Simulation summary

trigonal SnSi5C6 [No. 156], -4.5% uniaxial strain along [0001], other dimensions held by DFT (PBEsol) → energy relative to the unstrained structure 37.57 meV per atom, stress along the uniaxial loading direction (positive for tension) -24.51 GPa
monoclinic VNb2TaO8 [No. 6] by DFT (PBEsol) → electronic DOS in a window of about ±0.4 eV centered on the Fermi energy 0.486 states/eV per atom, spin polarisation near the Fermi level 34.68 %, largest atomic spin magnetic moment 1.772 μ_B
tetragonal Ba3SnS5 [No. 140], +1% biaxial strain in the (001) plane by DFT (PBEsol) → hole effective mass (harmonic mean over directions) 0.731 m0, energy relative to the unstrained structure 0.822 meV per atom, average in-plane normal stress (+ tensile, − compressive) 0.506 GPa
tetragonal TaVC2 [No. 123] by PET-OMat-S (machine-learned potential) → C44 158.2 GPa
orthorhombic CrSb2 [No. 34] by DFT (PBEsol) → electronic DOS in a window of about ±0.4 eV centered on the Fermi energy 0.365 states/eV per atom, largest atomic spin magnetic moment 2.472 μ_B [lab value: CrSb2 (phase not stated): ordered moment 1.94 μB (for Cr, 4 K, neutron diffraction)]
orthorhombic ZrSi2O6 [No. 21] by DFT (PBE) → electron effective mass m* 0.70 m0
cubic SiSn [No. 225] by DFT (PBE) → electronic DOS in a window of about ±0.2 eV centered on the Fermi energy 0.546 states/eV per atom, mean Fermi velocity ⟨v_F⟩ 12.64 10⁵ m/s
tetragonal TeBr2 [No. 136], at 4 GPa by PBEsol+D3(BJ) → calculated lowest direct band-gap energy E_dir 0.721 eV
alpha-quartz SiO2, +2% uniaxial strain along [0001] by DFT (PBE) (remark: without LO-TO splitting) → top zone-centre optical mode 1142 cm⁻¹ [lab value: unstrained SiO2 (P3221): highest zone-centre phonon 1157 cm⁻¹ (1.5 K, infrared reflectivity fit)]
ScInO3 [P63/mmc] by DFT (PBE) → lattice constant a 3.460 angstrom, c-axis length 12.71 angstrom, mass per unit volume 5.238 g/cc, average nearest-neighbour interatomic distance 2.102 angstrom
orthorhombic W3GeSi5 [No. 42], at 16 GPa by DFT (r2SCAN) (remark: doubtful: the average over energy may be far from the value at the Fermi level itself, and can even change the other way) → electronic DOS in a window of about ±0.2 eV centered on the Fermi energy 0.067 states/eV per atom
hexagonal Ir11Ni [No. 187], at 6 GPa by DFT (PBE) → volume change -1.721 %
tetragonal Fe2PtNi [No. 139] by EAM (force field) → average volume per atom 12 Å³ per atom
tetragonal CaMnFeP2 [No. 119], -1% biaxial strain in the (001) plane by DFT (PBEsol) → average volume per atom 14 Å³ per atom
monoclinic Ni3AuCu2Sn2 [No. 6], -1.2% biaxial strain in the (001) plane by revPBE → calculated E_g 0.0 eV
rhombohedral CdGePAs [No. 160], -1% uniaxial strain along [0001] by DFT (r2SCAN) → calculated E_g 0.0 eV